DFT results

Within DFT (PBEsol), cementite-type tricobalt carbide is found to have a net spin moment of 0.70 μ_B/atom.
Experimentally, unstrained SnSe2 (P-3m1) has a volume of 25.64 Å³/atom (diffraction). Within MACE-MPA-0+D3(BJ) (machine-learned potential), CdI2-type tin diselenide (+0.5% uniaxial strain along [11-20]) is found to have an average volume per atom of 25.8 Å³ per atom.